Computed values

- HfPtSSe3 in Pm: GW (G0W0 from PBE) theoretical energy band gap 0.9 eV
- Y2Si2O7 in P21/m: DFT (r2SCAN) theoretical energy band gap 6.0 eV
- Ti2SiGeO8 in Immm, (001) biaxial strain, ε = +1.5%: DFT (r2SCAN) longest center-to-vertex distance in the Ge coordination polyhedron 1.923 angstrom, relative change in the (001) interplanar spacing -0.338 %
- YSc3Al3N7 in R3m, (0001) biaxial strain, ε = +2.4%: DFT (PBEsol) length of lattice vector a 3.165 angstrom, cell length c 52.25 angstrom, mass density 4.427 g cm⁻³, avg. NN distance r_NN 2.189 angstrom, minimum first-shell distance around Al 2.137 angstrom, longest center-to-vertex distance in the Al coordination polyhedron 2.162 angstrom
- AuBe5-type HfNi5, +3% uniaxial deformation along [110]: SevenNet-0 (machine-learned potential) strain-induced change in total energy 6.041 meV per atom, tension-positive uniaxial stress 5.151 GPa
- La2Co3Cu3 in Pmmm, (001) biaxial strain, ε = +2.4%: DFT (PBEsol) (remark: doubtful) N(E) within ~0.2 eV of E_F 0.685 states/eV per atom
- W2TiMoSe8 in Pmm2, at 0.5 GPa: GFN1-xTB (tight binding) atomic volume 19 Å3/atom
- alpha-PbO2-type tin dioxide in Pbcn: PET-OMat-S (machine-learned potential) atomic volume 12 Å3/atom; vs measured: SnO2 (P42/mnm): volume = 11.92 Å³/atom (diffraction)
- WMoS4, 2D sheet: HSEsol theoretical energy band gap 2.2 eV
- GeBiSb3Te7 in P3m1: DFT-LDA atomic volume 30 Å3/atom
- ZrWO5 in Pm, (100) biaxial strain, ε = -4.5%: HSE06@PBE theoretical direct band gap 4.583 eV
- GaAlPSb in Pmm2: rev-vdW-DF2 atomic volume 25 Å3/atom
- Sc2ZnSn in P4/mmm, on the lattice of Sc2ZnPb: PW91+SOC N(E) within ~0.2 eV of E_F 0.617 states/eV per atom, average band velocity magnitude at E_F 3.127 10⁵ m/s
- SnTiC2 in R-3m, (0001) biaxial strain, ε = -2.4%: DFT (PBE) N(E) within ~0.2 eV of E_F 0.250 states/eV per atom, average band velocity magnitude at E_F 5.314 10⁵ m/s, strain-induced change in total energy 19.54 meV per atom, direction-averaged in-plane stress σ_ip (positive for tension) -10.98 GPa
- PbCaH4 in Pmn21: DFT (PBEsol) formation energy from the elements -0.1 eV per atom
- Hf2N2S in P63/mmc: DFT-LDA (remark: doubtful: it includes the strain energy of another functional's geometry) formation energy from the elements -2.1 eV per atom
- HgZn2S3 in P3m1, +1% biaxial strain in the (0001) plane, other dimensions held: DFT (PBEsol) harmonic mean of the directional hole effective masses 0.285 m_e, strain-induced change in total energy 1.724 meV per atom, direction-averaged in-plane stress σ_ip (positive for tension) 1.453 GPa
- Li3Au in Fm-3m: DFT (PBEsol) mass density 5.911 g cm⁻³, avg. NN distance r_NN 2.708 angstrom, length of lattice vector a 6.255 angstrom, average Au-site bond length (8 nearest neighbors) 2.708 angstrom; vs measured: a = 6.302 Å (diffraction)
- Sc8InGaAl2N12 in P-1, (001) biaxial strain, ε_∥ = -4.5%, ε_⊥ = 0: DFT (PBE) (remark: doubtful) static relative permittivity 37
- WCrO6 in Amm2: vdW-DF-cx atomic volume 13 Å3/atom
- Sn2S3Se in Cm, at 6 GPa: r2SCAN+D3(BJ) length of lattice vector a 22.99 angstrom, lattice constant b 3.628 angstrom, cell length c 6.277 angstrom, mass density 5.441 g cm⁻³, avg. NN distance r_NN 2.558 angstrom, minimum first-shell distance around Se 2.639 angstrom
- ScAlB2N4 in Pm, -3% uniaxial deformation along [001]: DFT (PBEsol) length of lattice vector a 4.483 angstrom, lattice constant b 2.896 angstrom, cell length c 5.194 angstrom, mass density 3.688 g cm⁻³, avg. NN distance r_NN 1.635 angstrom, minimum first-shell distance around B 1.493 angstrom
- Ge7Se6Te in C2/m, at 1.5 GPa: PBEsol+SOC (remark: doubtful: the gap is so narrow that the bands may be crossed or inverted) theoretical direct band gap 0.086 eV
- TiMoN2 in P-3m1: DFT (PBEsol) average band velocity magnitude at E_F 3.767 10⁵ m/s